Computed values

[DFT-PBEsol] SrCa₂Ga₄ (No. 71): bulk elastic modulus = 43 GPa
[r2SCAN+D3(BJ)] lanthanum gallate (No. 194): mean atomic volume = 14.1 Å³/atom [measured: LaGaO3 (Pnma): volume = 11.78 Å³/atom (diffraction)]
[SevenNet-0 (machine-learned potential)] MgAsO₃ (No. 148): G_VRH = 65.04 GPa, modulus of elasticity (Hill average) = 168.4 GPa, elastic modulus C11 = 239.1 GPa, elastic modulus C12 = 109.0 GPa, elastic modulus C13 = 82.54 GPa, elastic modulus C33 = 211.7 GPa
[EAM (force field)] PtAg₂Cu₃ (No. 10): bulk elastic modulus = 120 GPa
[DFT (r2SCAN)] Al5AsSb4 (R3m): effective mass of electrons = 0.15 m₀
[DFT-PBEsol] ordered Cd₀.₆Zn₀.₄Te (No. 160), +3% uniaxial deformation along [112̄0], cell otherwise fixed: elastic strain energy = 5.846 meV/atom, uniaxial normal stress (compression negative) = 1.931 GPa
[PET-OMat-S (machine-learned potential)] magnesium indium selenide (No. 121): mean atomic volume = 29.6 Å³/atom
[hybrid DFT (HSE06)] CaSnO3 (Imma): theoretical Eg = 4.01 eV [measured: CaSnO3 (orthorhombic perovskite): band gap = 4.4 eV]
[mBEEF] Na₂TiTeO₆ (No. 225): effective mass of electrons = 0.43 m₀
[DFT (r2SCAN)] ZrNi2Ge (P63/mmc): DOS within ~0.2 eV of EF = 0.704 states/eV per atom
[rMGGAC] Sr₃SiO (No. 74): effective mass of electrons = 0.18 m₀
[rVV10] FeC₂N₂S₂ (No. 2) (remark: doubtful): unit-cell parameter b = 6.792 angstrom, lattice constant c = 7.060 angstrom
[DFT (r2SCAN)] ilmenite cadmium metastannate (remark: without LO-TO splitting): highest optical phonon frequency at Γ = 623 cm⁻¹
[hybrid DFT (HSE06)] ordered Ti₂Mo₀.₅W₀.₅C₂ (No. 6), -1.5% biaxial strain parallel to (001): mean atomic volume = 11.2 Å³/atom
[PET-MAD-S 1.6 (machine-learned potential)] Pd₃In (No. 59): ΔHf = -0.50 eV/atom [measured: Pd3In (I4/mmm): formation enthalpy = -212.6 kJ/mol (powder, 320 K, liquid-tin solution calorimetry)]
[DFT (r2SCAN)] rutile SnO2 (P42/mnm), -1.2% biaxial strain in the (100) plane (remark: without LO-TO splitting): highest optical phonon frequency at Γ = 772 cm⁻¹ [measured: unstrained SnO2 (rutile (cassiterite), P42/mnm): highest zone-centre phonon = 773 cm⁻¹ (Raman)]
[DFT (r2SCAN)] CsRbTlInO4 (P2/m): theoretical Eg = 1.66 eV
[DFT-PBEsol] NaCu₃O₂ (No. 164): mean atomic volume = 15.3 Å³/atom
[DFT-PBEsol] SrPt₃P (No. 107), in the unit cell of CaPt₃P: ρλ product along [001] = 7.984 10⁻¹⁶ Ω m²
[PET-OMat-S (machine-learned potential)] EuMg₂Ag (No. 63): bulk elastic modulus = 35 GPa
[HSEsol] Fe₂Pd₃Zn (No. 123): DOS within ~0.2 eV of EF = 0.359 states/eV per atom, degree of spin polarisation around EF = -49.27 %, maximum site-projected spin moment = 3.526 μ_B
[DFT (r2SCAN)] Cd₂ZnSTe₂ (No. 44) (remark: without LO-TO splitting): highest optical phonon frequency at Γ = 245 cm⁻¹
[AM05] V2ZnN (P63/mmc): mean atomic volume = 11.4 Å³/atom
[PET-OMat-S (machine-learned potential)] KMgCuSe₂ (No. 13): bulk elastic modulus = 19 GPa
[DFT-PBEsol] Cs2MgH4 (I4/mmm), -1.2% biaxial strain in the (100) plane (remark: without LO-TO splitting): highest optical phonon frequency at Γ = 1052 cm⁻¹
[r2SCAN+D3(BJ)-ATM] m-lanthanum niobate, +2% biaxial (010) strain at constant perpendicular cell length: theoretical Eg = 4.31 eV [measured: unstrained LaNbO4 (monoclinic fergusonite, C2/c): band gap = 4.35 eV (powder, UV-vis diffuse reflectance)]
[r2SCAN+SOC] Ba₂AgAuSb₂ (No. 187): DOS within ~0.2 eV of EF = 0.017 states/eV per atom
[DFT (r2SCAN)] β-CdP2 (P43212): mean atomic volume = 23.4 Å³/atom [measured: volume = 23.04 Å³/atom (diffraction)]
[SevenNet-0 (machine-learned potential)] ordered Zn₁.₅Cd₀.₅OSe (No. 5): ΔHf = -0.93 eV/atom
[DFT-PBEsol] LaPdAs (No. 216): ΔHf = -1.07 eV/atom
[SCAN+rVV10] TiGeO₄ (No. 119): mean atomic volume = 10.9 Å³/atom
[DFT-PBEsol] Hf₄PtAg (No. 123): elastic modulus C33 = 165.7 GPa, elastic modulus C44 = 83.95 GPa, Poisson's ratio (Hill) = 0.315, polycrystalline longitudinal sound velocity = 3.916 km s⁻¹, transverse sound velocity vt of the polycrystalline aggregate = 2.034 km s⁻¹, ΘD (elastic) = 252.1 K